DFT results

| compound | space group | system | functional | remark | result | observed |
|---|---|---|---|---|---|---|
| L10 NiFe(110) | - | 8.9 Å thin film | PBE | - | work function φ 4.56 eV | - |
| HfTi2WSi8 | Pm | neutral Si vacancy (site 3 of 8), 24-atom cell, from the pure elements | LDA | - | defect formation energy 0.51 eV | - |
| SnSi3C4 | P3m1 | - | PET-OMat-S (machine-learned potential) | - | mean atomic volume 11.9 Å3/atom | - |
| ditantalum pentoxide | Pbam | neutral tantalum self-interstitial (Ta_i), 28-atom supercell, O-rich conditions | SevenNet-l3i5+D3(BJ) (machine-learned potential) | - | defect formation energy 12.82 eV | - |
| Hg3S2Te(11-20) | P3m1 | 8.5 Å thin film | PBE+D3(BJ) | - | electron affinity χ 4.38 eV | - |
| WMoO6 | Amm2 | isolated sheet, 2-layer | optB88-vdW | doubtful | work function φ 8.26 eV | - |
| L12 NbRu3(111) | - | 4.5 Å thin film | PBE | - | average nearest-neighbor distance 2.575 Å; slab thickness between the outermost nuclei 2.073 Å; minimum distance between any two atoms 2.575 Å | - |
| LiSbTe2(11-20) | P-3m1 | 6.4 Å thin film | PBEsol | - | specific surface energy 0.53 J m⁻² | - |
| Si2CGe(11-20) | R3m | 6.8 Å thin film | PBEsol | - | work function φ 4.61 eV | - |
| Fe3PtNi2 | C2/m | - | EAM (force field) | - | B0 162 GPa | - |
| L10 NiCu | - | platinum on the copper site (Pt_Cu), substituted fraction x = 1/16 | PBEsol | doubtful: it includes the strain energy of another functional's geometry | substitution energy E_sub -0.48 eV | - |
| NaLiO | P63/mmc | neutral Na vacancy, 24-atom cell | PBE+D3(BJ) | - | total magnetic moment per cell 1 μB; highest spin moment of any atom 0.115 μB | - |
| InSc2N3(010) | Immm | 4.5 Å thin film | PBEsol | - | electron affinity χ 2.75 eV | - |
| MgZnO2(110) | P4/mmm | 8.5 Å thin film | PBE+D3 | doubtful: it includes the strain energy of another functional's geometry | specific surface energy 1.26 J m⁻² | - |
| Ga4AlP5 | Imm2 | neutral phosphorus vacancy defect (Vac_P) (next to 2 Al and 2 Ga), supercell of 30 atoms | PBE | - | mean radial displacement of the defect's first coordination shell (positive outward) -0.197 Å; greatest distance moved by any host atom 0.238 Å | - |
| B1 lead monotelluride(001) | - | 19.7 Å thin film | r2SCAN | doubtful: it includes the strain energy of another functional's geometry | specific surface energy 0.21 J m⁻² | - |
| zirconium titanate(100) | I-4m2 | 3.9 Å thin film | PBE | - | electron affinity χ 3.65 eV | - |
| Na2AgSb | Cmcm | - | PET-MAD-S 1.6 (machine-learned potential) | - | mean atomic volume 26.1 Å3/atom | volume = 26.50 Å³/atom (diffraction) |
| TlAlPAs | Pmm2 | - | PBEsol | - | lattice parameter a 4.101 Å; b-axis length 4.136 Å; unit-cell parameter c 5.842 Å | - |
| CrZnTe2 | R-3m | - | PBEsol | not the ground state | average DOS within approximately ±0.2 eV of the Fermi level 0.448 states/eV per atom; mean magnitude of the group velocity on the Fermi surface 4.376 10⁵ m/s; spin polarisation in the vicinity of the Fermi level 7.34 %; highest spin moment of any atom 2.993 μB | - |
| rutile-type cobaltous fluoride | - | copper on the cobalt site (Cu_Co), doped at 1 in 8, biaxially strained by -1.6% in the (001) plane | HSE06 | - | calculated largest spacing between adjacent energy levels near the Fermi level 2.339 eV; calculated HOMO-LUMO gap 2.270 eV; total magnetic moment per cell 22 μB; highest spin moment of any atom 2.633 μB | - |
| IrCoAl2(110) | Fm-3m | 6.2 Å thin film | PBEsol | - | specific surface energy 2.29 J m⁻² | - |
| Sn3SiO8 | Cmmm | neutral Sn vacancy (site 1 of 2), 24-atom cell | HSE03 | - | calculated largest spacing between adjacent energy levels near the Fermi level 1.079 eV; calculated HOMO-LUMO gap 0.190 eV; total magnetic moment per cell 3.998 μB; highest spin moment of any atom 0.701 μB | - |
| GeSi9 | R3m | neutral antisite silicon on the germanium sublattice (Si_Ge), 40-atom supercell, Si-rich conditions | SevenNet-0 (machine-learned potential) | - | defect formation energy -0.01 eV | - |